Calculated properties

LaMo$_2$Sn$_2$C (P4/mmm, No. 123) by HSE12s -> volume 19.1 Å³ per atom
RbNaHgF$_6$ (P312, No. 149) by PBEsol -> volume 19.4 Å³ per atom
SrAuCuGe2 (I-4m2) by revTPSS -> volume 19.2 Å³ per atom
InCrO$_2$ (R-3m, No. 166) by r²SCAN+rVV10 -> volume 12.6 Å³ per atom
BeGaAlTe$_4$ (I-4, No. 82), biaxial ε$_∥$ = +1.6%, (001) plane by PBEsol -> volume 28.5 Å³ per atom
Nb2AlC (Cm) by r²SCAN -> volume 14.5 Å³ per atom
MgSc$_3$O (Pmmm, No. 47) by r²SCAN -> volume 18.6 Å³ per atom
cubic sodium thioantimonate by PET-MAD-S 1.6+D3(BJ) (machine-learned potential) -> volume 22.1 Å³ per atom; vs measured: Na3SbS4 (P-421c): volume 23.39 Å³/atom (diffraction)
NiMoP2 (P63/mmc) by SevenNet-l3i5 (machine-learned potential) -> volume 13.6 Å³ per atom
α-zinc diphosphide by PBEsol -> volume 19.3 Å³ per atom; vs measured: volume 19.82 Å³/atom (diffraction)
Y3Tl3ZrTe8 (R-3m) by r²SCAN -> volume 36.2 Å³ per atom
Ni$_4$SiAs$_3$ (P-6m2, No. 187) by r²SCAN -> volume 13.7 Å³ per atom
NaMgLa$_2$ (Pmm2, No. 25) by HSEsol -> volume 32.2 Å³ per atom
ordered Hf$_{0.5}$Zr$_{0.5}$O$_2$ (I-4m2, No. 119), biaxial ε$_∥$ = +1.5%, (001) plane by vdW-DF-C09 -> volume 14.3 Å³ per atom
IrPt$_4$ (I4/m, No. 87) by PBEsol -> volume 14.8 Å³ per atom
MgZnCdSe2Te (Cm) by HISS -> volume 27.8 Å³ per atom
MoGe (P2$_1$3, No. 198) by PBEsol -> volume 15.1 Å³ per atom
ordered Mg$_{0.8}$Zn$_{0.2}$O (Immm, No. 71), at a pressure of 8 GPa by TM -> volume 9.0 Å³ per atom
MgCrH$_6$ (R-3, No. 148) by PBEsol -> volume 6.2 Å³ per atom
Nb$_4$Ir (I4/m, No. 87) by r²SCAN -> volume 17.1 Å³ per atom
Ti$_2$AlSn (I-4m2, No. 119) by r²SCAN -> volume 17.7 Å³ per atom
cinnabar (mercury sulfide), biaxial ε$_∥$ = +2%, (0001) plane by PET-OMAD-S+D3(BJ) (machine-learned potential) -> volume 22.0 Å³ per atom; vs measured: unstrained HgS (P3221): volume 23.55 Å³/atom (diffraction)
ordered MgS$_{0.5}$Te$_{0.5}$ (I-42d, No. 122) by PBEsol -> volume 27.4 Å³ per atom
Rb2AuI (R-3m) by PBEsol -> volume 44.6 Å³ per atom